Q: What does PBE+U give for SrGd2Ag8Ga3 (No. 12)?
A: The largest atomic spin magnetic moment is 6.950 μB.

Task: estimate the PBE result for ZrCo3B4 (No. 176).
Answer: largest atomic spin magnetic moment 0.000 μB

Task: estimate the r2SCAN result for Cu2MnTlF7 (No. 15).
Answer: largest atomic spin magnetic moment 4.500 μB

Task: estimate the PBEsol result for MnNi (No. 38) (+3% strain applied along the [010] axis).
Answer: largest atomic spin magnetic moment 2.110 μB and total energy per atom referenced to zero strain 4.973 meV/atom

Task: estimate the SCAN result for β-manganese pyrovanadate (No. 12) (+2.4% strain applied along the [010] axis).
Answer: largest atomic spin magnetic moment 4.353 μB
Experimentally, unstrained Mn2V2O7 (alpha, triclinic, P-1) has an ordered moment of 5.19 μB (single crystal, for Mn, 4 K, single-crystal neutron diffraction refinement).

Q: What does HSE06 give for Nb3VO8 (No. 65)?
A: The largest atomic spin magnetic moment is 2.358 μB.

Q: What does HSE06 give for α-MnTe (P63/mmc)?
A: The largest atomic spin magnetic moment is 4.444 μB.
Measurements on MnTe (P63/mmc) find an ordered moment of 5 μB (NiAs type, for Mn).

Q: What does PBE+U give for AgCoF4 (No. 198)?
A: The largest atomic spin magnetic moment is 3.070 μB.